Computed values

In the lab, AgI (P63mc) shows a C33 of 35.4 GPa (β, single crystal, 298 K, constant electric field), a C44 of 3.73 GPa (β, single crystal, 298 K, constant electric field) and a C66 of 3.99 GPa (wurtzite, 298 K). With rev-vdW-DF2, we obtain for beta-AgI (space group P63mc) a c33 of 42.7 GPa, a c44 of 3.7 GPa and a c66 of 3.8 GPa. Calculations on pseudo-hollandite Cr5TlSe8 (on the r2SCAN structure) with HISS yield a calculated bandgap of 1.09 eV. Experimentally, Dy (P63/mmc) has a = 3.592, c = 5.655 Å. Calculations on hcp Dy (space group P63/mmc) with revPBE+D3 yield a unit-cell parameter a of 3.543 angstrom and a lattice parameter c of 5.538 angstrom. When AsI3 (R-3) is measured, the formation enthalpy is -58.2 kJ/mol (D0_5, trigonal, 298 K). With RPA, we obtain for arsenous iodide (space group R-3) (on the r2SCAN+rVV10 structure) an E_form of -0.19 eV atom⁻¹. With rVV10, we obtain for Mn5Si3-type Y5Si3 a mean atomic volume of 24.9 Å³ per atom. Experimentally, SbI3 (R-3) has a band gap of 2.3 eV. Calculations on rhombohedral antimony(III) iodide with optB86b-vdW yield a calculated minimum direct band gap of 1.99 eV. With DD-r2SCANH with spin-orbit coupling, we obtain for ZnLi2Ge (space group F-43m) (on the r2SCAN structure) a calculated bandgap of 0.37 eV. Calculations on Rb2In2Te6O16 (space group P-1) with GGA-PBE yield an E_form of -1.27 eV atom⁻¹. With PBE+D3, we obtain for LaAu (space group Pnma) a mean atomic volume of 26.8 Å³ per atom. Experiment gives CsSnI3 (Pnma) a = 10.35, b = 4.763, c = 17.684 Å (300 K, X-ray diffraction, on the paper's own axes). Calculations on yellow-phase caesium tin iodide (space group Pnma) with vdW-DF-cx yield a unit-cell parameter a of 10.361 angstrom, a b-axis length of 4.685 angstrom and a lattice parameter c of 17.616 angstrom. When Sn3NaK3Se8 (tetragonal) is measured, the band gap is 2.2 eV. Calculations on Sn3NaK3Se8 (space group P4/nbm) with LAK yield a calculated bandgap of 1.97 eV. Experiment gives CoCO3 (R-3c) a volume of 9.39 Å³/atom (diffraction). Calculations on cobaltous carbonate (space group R-3c) with GGA-PBEsol yield a mean atomic volume of 9.0 Å³ per atom. With revTPSS, we obtain for Ta2Rb3AsS11 (space group Cc) a unit-cell parameter a of 14.586 angstrom, a b-axis length of 13.273 angstrom, a lattice parameter c of 9.761 angstrom and a lattice parameter β of 97.82 deg. Calculations on Cu3BiS3 (space group P212121) with r2SCAN meta-GGA yield an E_coh of 3.54 eV atom⁻¹. With revPBE+D3, we obtain for C15 yttrium dialuminide a mean atomic volume of 19.4 Å³ per atom. Measurements on NaIn(TeO3)2 (Pbca) find a = 8.265, b = 13.568, c = 10.673 Å (298 K, diffraction, on the paper's own axes). Calculations on NaIn(TeO3)2 (space group Pbca) with BLYP yield a unit-cell parameter a of 8.612 angstrom, a b-axis length of 14.133 angstrom and a lattice parameter c of 10.898 angstrom.